[DFT-r2SCAN] SrRu2O6 (strontium ruthenium oxide) [C2/m, no. 12]: calculated smallest direct gap = 0.98 eV [measured: SrRu2O6 (P-31m): band gap 0.4 eV (single crystal, 10 K, Ru L3 RIXS)]
[r2SCAN+U] Cu4Co5O9 (copper cobalt oxide) [P1, no. 1]: formation energy = -1.0 eV per atom
[r2SCAN+rVV10] Cs3LaSb2 [Ibam]: D_calc = 4.16 g/cm3, E_hull (compound itself excluded from the hull) = 84 meV/atom, cohesive energy = 2.83 eV per atom
[DFT-HSE06] KAuSe (potassium gold selenide) [P-6m2, no. 187]: calculated VBM–CBM gap = 0.0 eV
[DFT-PBE] LaPt5As (lanthanum platinum arsenide) [P4/mmm, no. 123]: D_calc = 15.39 g/cm3, E_hull (compound itself excluded from the hull) = 157 meV/atom, cohesive energy = 5.56 eV per atom, DOS at EF = 0.43 per eV per atom
[DFT-HSE06] K3Hg2In3O8 [P-1]: calculated VBM–CBM gap = 3.0 eV
[the learned potential PET-MAD, at its own relaxed structure and not DFT's] Ba2IrO5 (barium iridium oxide) [P4/mmm, no. 123]: V0 (MLIP-relaxed structure) = 16.73 Å³ per atom, ML-potential energy of formation for structures optimised with the same potential = -1.964 eV per atom, ML-potential decomposition energy (negative if stable, all structures relaxed with the same potential) = 63 meV/atom
[DFT-HSE06] Ca3SnTe4 (calcium tin telluride) [R-3m, no. 166]: calculated VBM–CBM gap = 1.9 eV
[DFT-HSE06] O3-NaCrO2 [R-3m]: largest local moment = 2.46 μB, saturation magnetisation μ_0M_s = 0.00 T, energy advantage of parallel spin alignment over the best alternative arrangement = -26 meV per magnetic atom
[DFT-HSE06] AgCuGeTe3 [Cc, no. 9]: calculated VBM–CBM gap = 0.2 eV
[DFT-r2SCAN] K2(OH)Br [P21/m]: atomic volume = 23 Å³ per atom
[DFT-HSE06] Tl3YI6 (thallium yttrium iodide) [R3, no. 146]: calculated VBM–CBM gap = 3.6 eV
[r2SCAN+U] Bi4NiCoO8 (bismuth nickel cobalt oxide) [P4/n, no. 85]: calculated smallest direct gap = 1.96 eV
[r2SCAN+U] TlFe2OF5 [Immm]: net spin moment = 0.0 Bohr magnetons per atom
[HSEsol] stibnite Sb2S3 [Pnma]: atomic volume = 24 Å³ per atom [measured: volume 24.37 Å³/atom (diffraction)]
[r2SCAN+U] MnVF6 (manganese vanadium fluoride) [P-1, no. 2]: D_calc = 3.44 g/cm3, E_hull (compound itself excluded from the hull) = -35 meV/atom
[DFT-r2SCAN] CrSbS [P213, no. 198]: net spin moment = 1.0 Bohr magnetons per atom
[DFT-r2SCAN] RhZn intermetallic [Pm-3m, no. 221]: bulk elastic modulus = 196 GPa
[HSEsol] MgTiS2Cl2 [P-3m1, no. 164]: formation energy = -1.8 eV per atom
[diffusion Monte Carlo on cohesion (with LDA's fixed nodes)] BrF2 [P1, no. 1]: atomisation energy per atom calculated with diffusion QMC = 1.60 eV per atom
[DFT-r2SCAN] Li3BS3 [R3m, no. 160]: net spin moment = 0.0 Bohr magnetons per atom
[DFT-r2SCAN] PuPt3 [Pm-3m]: largest local moment = 4.34 μB, saturation magnetisation μ_0M_s = 0.72 T, magnitude of the spin polarisation P at the Fermi energy = 91 %, energy advantage of parallel spin alignment over the best alternative arrangement = 141 meV per magnetic atom
[DFT-r2SCAN] KPt3B2 (potassium platinum boride) [P6/mmm, no. 191]: shear elastic modulus = 52 GPa, Young's modulus (Y) = 142 GPa
[r2SCAN+rVV10] K2Ti2O3S2 [C2/m]: bulk elastic modulus = 54 GPa
[r2SCAN+U] Sr2CrRuO6 (strontium chromium ruthenium oxide) [Fm-3m, no. 225]: atomic volume = 12 Å³ per atom
[PET-MAD, by classical dynamics at 300 K] RbSb2O5F [I41md, no. 109], temperature: 1200: linear thermal expansivity at 300 K by molecular dynamics using a universal machine-learned force field = 9.0 10⁻⁶/K
[DFT-r2SCAN] Gd4Ag15In5 intermetallic [P3m1, no. 156]: formation energy = -0.2 eV per atom
[DFT-r2SCAN] LaPdAs [P63/mmc]: net spin moment = 0.0 Bohr magnetons per atom
[DFT-PBE] CrCoB [Pnma]: formation energy = -0.3 eV per atom
[r2SCAN+U] Fe2(NH2)F5 [C2, no. 5]: net spin moment = 0.0 Bohr magnetons per atom
[r2SCAN+D4] Pt2C2O2Cl3 [Cm, no. 8]: D_calc = 5.16 g/cm3, E_hull (compound itself excluded from the hull) = 125 meV/atom
[DFT-r2SCAN] Na3ScO2(N3)2 [C2/m, no. 12]: static relative permittivity = 10